DFT results

| Compound | Space group | Case | Method | Bulk modulus B_0 [GPa] | experiment |
|---|---|---|---|---|---|
| TiFe2SrBa2O8 | #123 | - | r2SCAN+U | 145 | - |
| TlYS2 (thallium yttrium sulfide) | #166 | - | r2SCAN+rVV10 | 53 | - |
| Sc8Pt24B (scandium platinum boride) | #221 | - | DFT (r2SCAN) | 218 | - |
| Al2Zn4SbAsSe4 | #5 | - | DFT (r2SCAN) | 62 | - |
| intermetallic CaSc8Pt10 | #87 | - | DFT (r2SCAN) | 117 | - |
| AlWO5 | C2/c | - | r2SCAN+U | 50 | - |
| BeCd2Te2I2 | #5 | - | r2SCAN+rVV10 | 26 | - |
| pyrite-type Bi2Pt | #205 | treated as non-magnetic | r2SCAN+rVV10 | 97 | - |
| KWO3 (potassium tungsten oxide) | #201 | - | DFT (r2SCAN) | 111 | - |
| MgZn2BeTe4 (magnesium zinc beryllium telluride) | #82 | - | r2SCAN+rVV10 | 50 | - |
| Mg3SeS2 | #63 | - | r2SCAN+rVV10 | 76 | - |
| Ag2PbTe3 (silver lead telluride) | #164 | - | r2SCAN+rVV10 | 59 | - |
| LaY2Al3O9 (lanthanum yttrium aluminum oxide) | #62 | - | DFT (r2SCAN) | 201 | - |
| Li3InV2O8 | R3 | - | DFT (r2SCAN) | 58 | - |
| LaYO2 (lanthanum yttrium oxide) | #166 | - | DFT-PBEsol | 104 | - |
| intermetallic K3Cu2Au11 | #71 | - | DFT (r2SCAN) | 79 | - |
| Ca3AlAs3 (calcium aluminum arsenide) | #62 | - | r2SCAN+rVV10 | 52 | - |
| KPb7Mo8O32 (potassium lead molybdenum oxide) | #81 | - | DFT (r2SCAN) | 69 | - |
| AuSnF9 | P-3 | - | r2SCAN+rVV10 | 27 | - |
| millerite (NiS) | R3m | - | DFT (r2SCAN) | 75 | bulk modulus 111 GPa (single crystal, single-crystal X-ray diffraction to 34.7 GPa) |
| KCu7S4 (potassium copper sulfide) | #1 | - | DFT (r2SCAN) | 53 | - |
| Ca2Li3PN4 | #164 | - | DFT (r2SCAN) | 90 | - |
| intermetallic ScMo3 | #129 | - | DFT (r2SCAN) | 146 | - |
| Ti2AgN (titanium silver nitride) | #129 | - | DFT (r2SCAN) | 152 | - |
| Be49C17N10 | #8 | - | DFT (r2SCAN) | 208 | - |
| LiMg26Se26I | F-43m | - | DFT-PBEsol | 45 | - |
| Mn3ZnB4 (manganese zinc boride) | #47 | - | DFT-PBEsol | 216 | - |
| Ta2HgC (tantalum mercury carbide) | #164 | - | DFT (r2SCAN) | 183 | - |
| ZnHfTa2O8 (zinc hafnium tantalum oxide) | #15 | - | DFT (r2SCAN) | 172 | - |
| ordered GaSe0.5S0.5 | #164 | - | r2SCAN+rVV10 | 34 | - |
| intermetallic Li2PdAl | #216 | - | DFT (r2SCAN) | 73 | - |
| BaCaSi (barium calcium silicide) | #62 | - | r2SCAN+rVV10 | 34 | - |